r2SCAN run on CdGe₂O₆Sn (space group #15), (001) slab, d_slab = 10.5 Å finished: electron affinity = 3.9 eV
r2SCAN+rVV10 run on Ge₂Si₃Sn (space group #25), point defect Si_Sn⁰ (site 1 of 2), 24 atoms per supercell finished: calculated widest gap near the Fermi level = 0.379 eV, calculated gap between filled and empty levels = 0.379 eV
r2SCAN+D3(BJ) run on Br₃Cu₂Rb (space group #63), point defect Cuᵢ⁰, 24 atoms per supercell finished: net spin moment of the cell = 0.994 μB, largest spin moment on one atom = 0.194 μB
r2SCAN+SOC run on Ba₂CaSr (space group #160), (112̄0) slab, d_slab = 6.2 Å (remark: doubtful: it includes the strain energy of another functional's geometry) finished: surface energy = 0.4 J/m2
PBEsol run on RbLi2YCl6 (space group R-3) finished: lattice constant a = 6.489 Å, lattice constant c = 23.37 Å
r2SCAN run on GaPtRh₆ (space group #12), point defect Ga_Pt⁰, 32 atoms per supercell finished: density of states within about 0.4 eV of the Fermi level = 1.091 states/eV per atom
r2SCAN run on Ir₄NiY₅ (space group #123) finished: energy of formation = -0.8 eV/atom
HSE06 run on AsAuSn (space group #5), (100) slab, d_slab = 6.7 Å finished: work function = 4.5 eV
PBEsol run on Ge₄SiSn₃ (space group #38), point defect Vac_Ge⁰ (site 3 of 3), 32-atom supercell, elemental reference states finished: defect formation energy = 1.4 eV
r2SCAN run on CoRu₅Ta₂ (space group #123), point defect Vac_Ta⁰ (next to 4 Co and 8 Ru), 32 atoms per supercell finished: mean outward shift of the defect site's first shell of neighbours = -0.088 Å, largest shift of a host atom = 0.106 Å
r2SCAN run on CuGaInTe₄ (space group #16) finished: volume = 31 Å³/atom
PBEsol run on Cu₉NiPt₂ (space group #164), point defect Ga_Pt, 1 out of 6 finished: density of states within about 0.4 eV of the Fermi level = 0.437 states/eV per atom
HSE06 run on Cd₄S₃Te (space group #8), (010) slab, d_slab = 8.5 Å finished: surface energy = 0.3 J/m2
HSE06 run on Au₉Ti (space group #12), point defect Pd_Au (site 2 of 5), 1 out of 27 (remark: doubtful: it includes the strain energy of another functional's geometry) finished: substitution energy = -0.6 eV
PBEsol run on As₃Ga₄In₂P₃ (space group #1), point defect Mg_In (next to 2 As and 2 P), 1 out of 4 (remark: doubtful) finished: substitution energy = -0.1 eV
r2SCAN run on Br₂Cs₂F₂I₂Ru (space group #69) finished: net moment = 0.2 μB/atom
r2SCAN+rVV10 run on CoHfSi (space group #139), (100) slab, d_slab = 5.5 Å finished: density of states within about 0.2 eV of the Fermi level = 0.601 states/eV per atom
HSE06 run on BaSrCdAs2 (space group Cmc21) finished: volume = 31 Å³/atom
HSE06 run on LaPtSn₂ (space group #11), point defect K_La (15-fold site), 1 out of 8 finished: density of states within about 0.4 eV of the Fermi level = 0.305 states/eV per atom
vdW-DF2 run on Cd₃O₈Sn₂Zn (space group #6), point defect Vac_Sn⁰ (site 2 of 2), 28-atom supercell, elemental reference states (remark: doubtful: it includes the strain energy of another functional's geometry) finished: defect formation energy = 9.3 eV
HISS run on AuPt₂Sc₃ (space group #123), point defect Pd_Pt, 1 out of 8 finished: density of states within about 0.4 eV of the Fermi level = 0.414 states/eV per atom
r2SCAN run on wurtzite GaP (space group P63mc), Cu substituting for Ga, 1 in 18 finished: calculated widest gap near the Fermi level = 1.523 eV, calculated gap between filled and empty levels = 0.000 eV; vs measured: GaP (P63mc): band gap = 2.19 eV (nanostructure, film, 10 K, photoluminescence excitation)
OFR2 run on L12 NbRu₃ (space group #221), point defect Mn_Nb, 1 out of 8 (remark: doubtful) finished: net spin moment of the cell = 1.535 μB
HSE06 run on FeIn2S4 (space group I-42m), (101) surface, 9.9 Å film finished: ionization energy = 6.2 eV